{"formula": "trigonal CsCuMo₂O₈", "sg": "P3̄", "xc": "r2SCAN+U", "density [g/cc]": 4.12, "decomposition energy (negative if stable) [meV/atom]": 43}
{"formula": "Ti2BN", "sg": "P21/m", "xc": "r²SCAN", "B0 [GPa]": 228}
{"formula": "Dy2NiSi6", "sg": "Cmce", "xc": "r²SCAN", "shear modulus [GPa]": 89, "elastic modulus [GPa]": 213}
{"formula": "rhombohedral Ni₄O₈Sr", "sg": "R3̄m", "case": "interstitial O (Oᵢ)", "xc": "r2SCAN+U", "binding energy for single-O insertion [eV]": -0.21, "change in cell volume induced by one extra oxygen atom [Å3]": 2.5, "change in total magnetization of the cell upon insertion of one O atom [μ_B]": 0.00, "magnitude of the relaxation volume of a single O interstitial [Å3]": 2.5}
{"formula": "monoclinic calcium iridate (CaIrO₃)", "sg": "P2₁/c", "xc": "r²SCAN", "atomic volume [A^3/atom]": 12, "lab value": "CaIrO3 (Cmcm): volume 11.34 Å³/atom (diffraction)"}
{"formula": "rhombohedral Fe₆GaRh₇", "sg": "R3̄", "xc": "r²SCAN", "B0 [GPa]": 214}
{"formula": "monoclinic rubidium calcium tantalate (RbCa₂Ta₃O₁₀)", "sg": "P2₁/c", "xc": "HSE06", "theoretical band-gap energy [eV]": 4.3}
{"formula": "tetragonal Ag₄Al₅PS₈", "sg": "I4̄m2", "case": "NSP calculation", "xc": "r2SCAN+rVV10", "theoretical band-gap energy [eV]": 2.1}